First-principles data

According to r²SCAN, an As atom occupying a Si lattice site (As_Si) (site 1 of 3) in Ga1 Si3 Sr4 [Pmm2] (1 out of 12) has an average DOS within approximately ±0.4 eV of the Fermi level of 0.364 states/eV per atom.

According to r²SCAN, Mo2 Sn1 V3 [Cmmm] has an average distance between V and its 8 nearest neighbours of 2.704 Å.

According to HSE06, a (001) thin film of Co1 Mo1 Ni2 (~8 Å slab cut parallel to {0001} of the hexagonal parent structure, with Ir occupying the outermost Co sites) has an average DOS within approximately ±0.2 eV of the Fermi level of 0.534 states/eV per atom.

According to OFR2, C5 N1 Ta6 [Amm2] has an average DOS within approximately ±0.4 eV of the Fermi level of 0.474 states/eV per atom.

At the PBEsol level, neutral interstitial Pd (Pd_i) in Ba5 Bi1 Pd2 [Fmmm] (supercell of 32 atoms) shows an average DOS within approximately ±0.4 eV of the Fermi level of 0.776 states/eV per atom.

At the r²SCAN level, Pt1 Ta2 W1 [Ama2] shows a formation energy of -0.30 eV per atom.

At the HSE06 level, the (11-20) surface of Au3Ag2In [P-6m2] (7.4 Å film) shows an average DOS within approximately ±0.2 eV of the Fermi level of 0.280 states/eV per atom.

At the GW (G₀W₀@PBEsol) level, a 2D slab of Bi2 Se2 Te1 [R3m] (N = 2 layers) shows a theoretical lowest direct bandgap of 0.816 eV. As measured, bulk Bi2 Se2 Te1 (alloy, R-3m) has a band gap of 0.25 eV (ARPES at 10-80 K).

At the HSE12 level, a (10-10) thin film of Cu1 Pt2 Si2 Sr1 (~11 Å thick, indexed on the ordered crystal's axes, outermost Pt replaced by Co) (remark: doubtful) shows a spin polarization P close to the Fermi level of -15.32 %.

At the HSEsol level, the (0 1 0) surface plane of C4 Ti2 V1 W1 [C2/m] (d_slab = 4.5 Å) (remark: doubtful: it includes the strain energy of another functional's geometry) shows a surface energy σ of 3.85 J/m^2.

According to r²SCAN, NbAsTe [C2/m] has an average DOS within approximately ±0.4 eV of the Fermi level of 0.576 states/eV per atom.

According to rMS-RPBEl, a Zn atom occupying a Cu lattice site (Zn_Cu) in Au5 Bi1 Cu1 [P4/mmm] (1 out of 4) (remark: doubtful: it includes the strain energy of another functional's geometry) has a ΔE_sub of -0.42 eV.

At the WC level, α-cristobalite BeF2 [P41212] shows a theoretical lowest direct bandgap of 8.191 eV.

At the PET-OMat-S (machine-learned potential) level, Bi1 In3 Sb2 Te9 [Cm] (remark: doubtful: it includes the strain energy of another functional's geometry) shows a formation energy of -0.20 eV per atom.

According to r²SCAN, N2 Nb1 Ta1 [Imm2] has a unit-cell parameter a of 2.903 Å, a b of 2.907 Å and a c-axis lattice parameter of 10.28 Å.

According to PBEsol, a Br atom occupying a S lattice site (Br_S) in As1 Pd1 S1 [P2_13] (1 out of 8) has an average DOS within approximately ±0.4 eV of the Fermi level of 0.401 states/eV per atom.

At the r²SCAN level, Bi1 P3 Sb2 Sc6 [C2/m] shows an average distance between P and its 6 nearest neighbours of 2.690 Å.

At the vdW-DF-C09 level, a neutral In vacancy (next to 3 As and 1 P) in In2Ga3P4As [Cm] (30-atom cell, from the pure elements) (remark: doubtful: it includes the strain energy of another functional's geometry) shows an E_f of 1.83 eV.

According to PBEsol, neutral interstitial He (He_i) in Al5 Mg7 Sr1 [Cm] (26-site supercell, all Δμ = 0 relative to the elemental phases) has an E_f of 1.71 eV.

At the r²SCAN level, the (100) surface of BaGaAlTe4 [P4/nbm] (16.8 Å film) shows a surface energy σ of 0.22 J/m^2.

At the TM level, a Mg atom occupying a Ti lattice site (Mg_Ti) in Al8 Mo2 Ti1 [Cm] (1 out of 5) shows an average DOS within approximately ±0.4 eV of the Fermi level of 0.410 states/eV per atom.

According to PBEsol, Cs2 I6 Ta1 [Fm-3m] has a theoretical electronic band gap of 0.00 eV.

At the r²SCAN level, the (1 1 0) surface plane of Hf1 Ir2 Mg1 [Fm-3m] (d_slab = 6.7 Å) shows a surface energy σ of 2.25 J/m^2.

According to HSE06, a (101) thin film of Co1 Fe4 Si1 (ca. 11 Å thick, in the ordered crystal's own setting) has a theoretical electronic band gap of 0.00 eV.

At the r²SCAN level, the (10-10) surface plane of Hg2 U1 [P6/mmm] (d_slab = 17.6 Å) shows a work function Φ of 4.35 eV.

At the WC level, the (0 1 0) surface plane of Ag2 As1 S4 Tl1 [I222] (d_slab = 10.2 Å) (remark: doubtful: it includes the strain energy of another functional's geometry) shows a surface energy σ of 0.22 J/m^2.

At the PET-OMat-S (machine-learned potential) level, Ge1 Mg1 Ta1 [P4/nmm] shows a mean atomic volume of 18.9 Å3/atom.

At the HSE12s level, a neutral Pd-on-Se antisite in 1T-PdSe2 [P-3m1] (27-atom cell) shows an average DOS within approximately ±0.4 eV of the Fermi level of 0.305 states/eV per atom.

At the HSEsol level, the (1 1 0) surface plane of Al1 Ge1 Ni1 [F-43m] (d_slab = 7.9 Å) shows a work function Φ of 4.94 eV.

At the r²SCAN+SOC level, the (1 0 1) surface plane of Cu4 Rh1 Zn5 [P4/mmm] (d_slab = 11.6 Å) shows a work function Φ of 4.30 eV.

At the PBEsol level, the (1 0 0) surface plane of Ge2 Ni1 Pd2 Ru1 [P4_2/nmc] (d_slab = 7.3 Å) shows a theoretical electronic band gap of 0.00 eV.

At the MACE-MPA-0 (machine-learned potential) level, neutral interstitial Ga (Ga_i) in Ga2 Ni1 Zr6 [P-62m] (27-site supercell, all Δμ = 0 relative to the elemental phases) shows an E_f of 1.07 eV.